marcasite-type As₂Ru [Pnnm, No. 58] by LAK -> computed electronic band gap 0.7 eV [observed: optical gap 0.8 eV (powder, 295 K, approximate, diffuse reflectance)]
CsCu₃O₂ [P-3m1, No. 164] by GW (G0W0@PBEsol) -> computed electronic band gap 2.4 eV
AlN₃Sc₂ [Immm, No. 71] by DFT-PBE -> computed electronic band gap 0.5 eV
alpha-quartz SiO2 [P3221] by HSE06@PBE -> computed electronic band gap 7.6 eV [observed: band gap 9.0 eV (quartz, approximate)]
Zn2STe [P3m1], -2.25% uniaxial strain along [1-100], other dimensions held by DFT-PBE -> computed electronic band gap 0.2 eV [observed: unstrained ZnS0.5Te0.5 (alloy): band gap 2.36 eV]
ordered WSe₁.₅Te₀.₅ [Pmn2₁, No. 31] by optB88-vdW -> computed electronic band gap 0.9 eV
TiGe2O6 [C222] by DFT-PBE -> computed electronic band gap 4.3 eV
Si3CGe2 [Cm], -1% biaxial strain in the (010) plane by GFN1-xTB (tight binding) -> computed electronic band gap 0.0 eV
Ru₆Ta₅Ti [P2/m, No. 10], -2% (010) biaxial strain by DFT-PBE -> computed electronic band gap 0.0 eV
ordered PbHf₀.₅Zr₀.₅O₃ [P4/mmm, No. 123] by DFT-HSE06 -> computed electronic band gap 3.5 eV
CdO₆Sn₅ [Pm, No. 6], fixed Sn₅ZnO₆ cell by r2SCAN+D3(BJ) -> computed electronic band gap 0.0 eV
GaSb by DFT-r2SCAN -> computed electronic band gap 0.5 eV [observed: band gap 0.81 eV (zincblende, 4 K)]
ordered Si₀.₅Ge₀.₃₇₅Sn₀.₁₂₅ [Cm, No. 8] by DFT-r2SCAN -> computed electronic band gap 0.4 eV
hexagonal NiSe, external pressure of 3 GPa by PBE+SOC -> computed electronic band gap 0.0 eV
calcite-type CO₃Zn by HSE06@PBE -> computed electronic band gap 5.9 eV
Ba₂OTe [P3m1, No. 156] by PBEsol+D3 -> computed electronic band gap 1.1 eV [observed: Ba2OTe (P4/nmm): band gap 2.93 eV (single crystal, optical absorption edge)]
Al₂N₄ScY [Pm, No. 6] by DFT-PBEsol -> computed electronic band gap 2.3 eV
γ-N₅P₃, -3.6% equibiaxial strain in (001), other strain components zero by DFT (LDA) -> computed electronic band gap 2.5 eV [observed: N5P3 (amorphous): optical gap 5.1 eV (film, approximate value)]
Ca₂Ge₄HfMg₂Sc [Amm2, No. 38] by DFT-PBEsol -> computed electronic band gap 0.0 eV
HfMg₄O₈Si [C2/m, No. 12], external pressure of 4 GPa by revPBE -> computed electronic band gap 3.5 eV
ordered Cd₀.₅Zn₀.₅HF [Cmmm, No. 65], fixed MgZnH₂F₂ cell by DFT-PBE -> computed electronic band gap 0.7 eV
cubic SrVO3 [Pm-3m] by DFT-PBE -> computed electronic band gap 0.0 eV
AlBN₂ [Amm2, No. 38] by r2SCAN0 -> computed electronic band gap 4.7 eV
BaSrTi2O6 [Fm-3m] by DFT-PBE -> computed electronic band gap 1.8 eV [observed: Ba0.5Sr0.5TiO3 (alloy, Pm-3m): optical gap 3.2 eV (film, spin-coated at 8000 rpm on Si, annealed at 850 C, Tauc plot from reflectance)]